{"compound": "Li3PSe4 (lithium tetraselenophosphate)", "space_group": "Pmn21", "system": "external pressure of 1.5 GPa", "method": "DFT-PBEsol", "static εr": 7}
{"compound": "titanium germanide Ti2Ge", "space_group": "I4/mmm", "method": "PET-MAD-S 1.6 (machine-learned potential)", "E_f [eV atom⁻¹]": -0.5}
{"compound": "yttrium zinc antimonide YZn6Sb", "space_group": "P4/mmm", "system": "in the unit cell of YPd6Sb", "method": "DFT (r2SCAN)", "average nearest-neighbor distance [Å]": 2.822, "average distance from the Zn site to its 12 nearest neighbors [Å]": 2.867}
{"compound": "intermetallic Zr2In", "space_group": "P63/mmc", "method": "DFT-PBEsol", "intrinsic resistivity at 300 K [μΩ·cm]": 58}
{"compound": "rhombohedral boron nitride", "system": "+1% uniaxial deformation along [11-20]", "method": "DFT (LDA)", "strain-induced change in total energy [meV per atom]": 2.313, "longitudinal stress in uniaxial tension (+) or compression (−) [GPa]": 8.665}
{"compound": "cadmium mercury telluride Cd5HgTe6", "space_group": "P3m1", "method": "TASK", "calculated band gap [eV]": 1.1}
{"compound": "θ-alumina", "space_group": "C2/m", "system": "-0.5% uniaxial deformation along [010]", "method": "M05-2X", "calculated band gap [eV]": 10.3, "lab value": "unstrained Al2O3 (θ, C2/m): band gap 7.4 eV"}
{"compound": "ZrSn2C3", "space_group": "Imm2", "method": "DFT-PBEsol", "B0 [GPa]": 137}
{"compound": "Bi2OS2", "space_group": "P4/nmm", "system": "+2% (001) biaxial strain", "method": "HSE06+D3", "calculated band gap [eV]": 1.3, "lab value": "Bi2OS2 (P4/nmm): optical gap 0.99 eV (from a Tauc plot that assumes a direct transition, at an unstated temperature, by diffuse reflectance, on a powder)"}
{"compound": "Nb2CSb MAX phase", "method": "LAK", "density of electronic states g(E) within roughly 0.2 eV on either side of the Fermi level [states/eV per atom]": 0.522}
{"compound": "AlHBr", "space_group": "Immm", "method": "GAM", "remark": "doubtful: it relaxed to a cell whose proportions differ from the given one's by over 8%", "mean high-frequency relative permittivity": 3.937, "zero-frequency electronic refractive index (directional average)": 1.984}
{"compound": "AlSiS3", "space_group": "P-31m", "method": "HSE06+D3", "lowest ω_opt(Γ) (< 0 if imaginary) [1/cm]": 149.7}
{"compound": "intermetallic Y6Co4NiPd", "space_group": "I4/mmm", "method": "DFT (r2SCAN)", "density of electronic states g(E) within roughly 0.4 eV on either side of the Fermi level [states/eV per atom]": 0.455, "electron spin polarization in an energy window around EF [%]": 21.53, "frequency of the highest optical mode at Γ in the computed cell [1/cm]": 192.2, "max. atomic spin moment ms [Bohr magnetons]": 1.358, "energy of mixing ΔE_mix (reference states: Y3Co2Ni and Y3Co2Pd, both in space group P4/mmm) [meV per atom]": 4.618}
{"compound": "Ga2AlN2P", "space_group": "P3m1", "method": "PET-MAD-S 1.6 (machine-learned potential)", "lowest ω_opt(Γ) (< 0 if imaginary) [1/cm]": 59.37}
{"compound": "Al3B2As5", "space_group": "R3m", "method": "DFT (LDA)", "E_f [eV atom⁻¹]": -0.1}
{"compound": "greenockite (cadmium sulfide)", "system": "-2% uniaxial deformation along [0001]", "method": "DFT (LDA)", "strain-induced change in total energy [meV per atom]": 2.092, "longitudinal stress in uniaxial tension (+) or compression (−) [GPa]": -1.343}
{"compound": "intermetallic MgZr2In", "space_group": "Fm-3m", "method": "DFT (r2SCAN)", "density of electronic states g(E) within roughly 0.2 eV on either side of the Fermi level [states/eV per atom]": 0.796, "mean magnitude of the group velocity on the Fermi surface [10⁵ m/s]": 3.005}
{"compound": "intermetallic MgWRh2", "space_group": "P4/mmm", "system": "+4.5% (100) biaxial strain", "method": "DFT-PBEsol", "density of electronic states g(E) within roughly 0.2 eV on either side of the Fermi level [states/eV per atom]": 0.690, "⟨σ∥⟩ (tension positive) [GPa]": 12.60}
{"compound": "triclinic magnesium pyrovanadate", "system": "-2% (010) biaxial strain", "method": "DFT (r2SCAN)", "lowest ω_opt(Γ) (< 0 if imaginary) [1/cm]": 73.98, "mean high-frequency relative permittivity": 3.812, "zero-frequency electronic refractive index (directional average)": 1.953}
{"compound": "ordered In0.25Ga0.75N", "space_group": "P-4m2", "method": "PET-OMat-S+D3(BJ) (machine-learned potential)", "volume per atom [Å^3/atom]": 12}
{"compound": "YRhInGa4", "space_group": "P4/mmm", "method": "HSE03+SOC", "calculated band gap [eV]": 0.0}
{"compound": "ordered Zr0.5Ti0.5", "space_group": "P-6m2", "system": "3:3 superlattice", "method": "HSE12", "density of electronic states g(E) within roughly 0.4 eV on either side of the Fermi level [states/eV per atom]": 0.610}
{"compound": "Ca2HfTaSb4", "space_group": "P2/m", "method": "hybrid DFT (HSE06)", "lowest ω_opt(Γ) (< 0 if imaginary) [1/cm]": 40.56}
{"compound": "AuAsS2", "space_group": "Pm", "method": "r2SCAN+D3(BJ)", "electron effective mass m* [m_0]": 0.30}
{"compound": "indium gallium aluminum antimonide InGa2AlSb4", "space_group": "P-42m", "system": "-1% (001) biaxial strain", "method": "hybrid DFT (HSE06)", "remark": "without LO-TO splitting", "highest phonon wavenumber at q = 0 (without LO–TO splitting) [1/cm]": 319}
{"compound": "YZn2Ge2", "space_group": "P-3m1", "method": "MACE-MPA-0 (machine-learned potential)", "G_VRH [GPa]": 22.61, "Young's modulus (Voigt–Reuss–Hill average) [GPa]": 61.29, "elastic stiffness c11 [GPa]": 128.9, "elastic stiffness c12 [GPa]": 39.98, "elastic stiffness c13 [GPa]": 43.82, "elastic stiffness c33 [GPa]": 122.8}
{"compound": "HfZrO4", "space_group": "I-4m2", "system": "+1.5% biaxial strain in the (001) plane", "method": "DFT-PBEsol", "volume per atom [Å^3/atom]": 14}
{"compound": "Ca2Cu2SbAs", "space_group": "P-6m2", "method": "DFT (r2SCAN)", "E_f [eV atom⁻¹]": -0.8}
{"compound": "Cd3HgSTe3", "space_group": "Pm", "system": "at 3 GPa", "method": "DFT-PBEsol", "calculated Eg (direct) [eV]": 0.166}
{"compound": "Sc3GeSe2", "space_group": "Immm", "method": "LDA (VWN)", "density of electronic states g(E) within roughly 0.2 eV on either side of the Fermi level [states/eV per atom]": 0.338}
{"compound": "zirconium tantalum aluminum carbide ZrTaAlC", "space_group": "P63mc", "method": "hybrid DFT (HSE06)", "density of electronic states g(E) within roughly 0.2 eV on either side of the Fermi level [states/eV per atom]": 0.263}
{"compound": "Ba2N2H", "space_group": "C2/c", "system": "-2% (001) biaxial strain", "method": "r2SCAN+SOC", "volume per atom [Å^3/atom]": 20}